Calculated properties

formula  symmetry  case  functional  remark  result  lab value
Ir2In2Al  C2/m  -  MACE-MPA-0 (machine-learned potential)  -  highest zone-centre vibration of the computed cell 360.9 cm⁻¹  -
TaCuGa2  P4/mmm  -  BLYP  -  volume 15.8 Å³/atom  -
NbTiSi  P-62m  -  PET-OMat-S (machine-learned potential)  -  formation energy -0.69 eV/atom  -
PtAl4Si  P4/mmm  -  DFT (PBEsol)  -  phonon-limited resistivity at 300 K 18.9 μΩ cm  -
Nb8AsP7  Cmm2  -0.8% biaxial strain in the (010) plane  r2SCAN+SOC  -  volume 16.0 Å³/atom  -
NS2O  P-1  at 6 GPa  DD-r2SCANH  -  calculated smallest direct gap 3.515 eV  -
MgHg2O3  Pmm2  -  PBEsol+U  -  calculated band gap 0.00 eV  -
CaPt2Sn  P4/mmm  -  DFT-LDA  -  density of states within about 0.2 eV of the Fermi level 0.458 states/eV per atom; mean Fermi velocity 6.754 10⁵ m/s  -
Au2InBi2Sb  P-4m2  -  r2SCAN+SOC  -  density of states within about 0.4 eV of the Fermi level 0.400 states/eV per atom  -
Ag5Cu3  P4/mmm  uniaxial strain ε = +0.75% along [110]  DFT (r2SCAN)  -  calculated band gap 0.00 eV  -
scheelite lutetium orthovanadate  -  biaxially strained by -2.4% in the (110) plane  optB88-vdW  -  calculated band gap 2.45 eV  unstrained LuVO4 (I41/amd): band gap 3.87 eV (luminescence excitation spectra)
rhombohedral nickel carbide  -  -  DFT (PBEsol)  -  lowest optical phonon at the zone centre (negative if imaginary) 138.0 cm⁻¹  -
Cd2Br3Cl3  C2  P = 1 GPa  DFT (PBEsol)  without LO-TO splitting  highest zone-center phonon frequency 263 cm-1  -
KYS2  R-3m  +2% biaxial strain in the (11-20) plane  DFT-LDA  -  lowest optical phonon at the zone centre (negative if imaginary) 100.8 cm⁻¹  -
InGa3Al4N8  P3m1  -  DFT (r2SCAN)  -  volume 11.4 Å³/atom  -
RbCrSe2  R3m  -  DFT (r2SCAN)  -  density 4.578 g/cm³; mean distance to the nearest neighbour 2.752 Å; lattice constant a 3.849 Å; lattice constant c 25.05 Å; mean distance from the Rb site to its 5 nearest neighbours 3.388 Å  -